Simulation summary

When Ba2ZrTiO6 (P4/mmm) (-2.4% biaxial strain in the (001) plane) is calculated with HSE06, the calculated minimum vertical band gap is 3.862 eV.
When HfZr3S8 (Amm2) is calculated with HSE06@PBE, the calculated minimum vertical band gap is 1.994 eV.
When Sn3HfF10 (Pmmm) is calculated with PBEsol, the calculated minimum vertical band gap is 2.344 eV.
When Cd2ZnSe3 (P3m1) is calculated with LDA (VWN), the calculated minimum vertical band gap is 0.399 eV. In the lab, Cd2ZnSe3 (alloy, P63mc) shows a band gap of 1.99 eV (295 K, photoluminescence).
We ran HSE06@PBE on Mo4SSe7 (Pm) and found that its calculated minimum vertical band gap is 1.439 eV.
We ran HSE06@PBE on Al2CS (R3m) (biaxially strained by -3.6% in the (0001) plane) and found that its calculated minimum vertical band gap is 2.616 eV.
We ran PBEsol on alpha-cristobalite silica (P4_12_12) (biaxially strained by +1.5% in the (001) plane) and found that its calculated minimum vertical band gap is 5.501 eV. In the lab, unstrained SiO2 (P42/mnm) shows an optical gap of 8.75 eV (single crystal, 290 K, optical absorption threshold).
When Li5SbO (F-43m) is calculated with PBE, the calculated minimum vertical band gap is 0.819 eV.
When Ga4AlP2As3 (R3m) (+0.5% biaxial strain in the (0001) plane) is calculated with LDA, the calculated minimum vertical band gap is 0.851 eV.
We ran PW91 on BaPbTi2O6 (P4/mmm) and found that its calculated minimum vertical band gap is 1.640 eV.
When Sc4HfGeSi2O14 (Cm) is calculated with WC, the calculated minimum vertical band gap is 4.343 eV.
We ran B3PW91 on hexagonal boron nitride and found that its calculated minimum vertical band gap is 5.218 eV. In experiments on BN (hexagonal layered, P63/mmc), the smallest direct gap is 6.36 eV (film, 300 K, photocurrent excitation spectroscopy).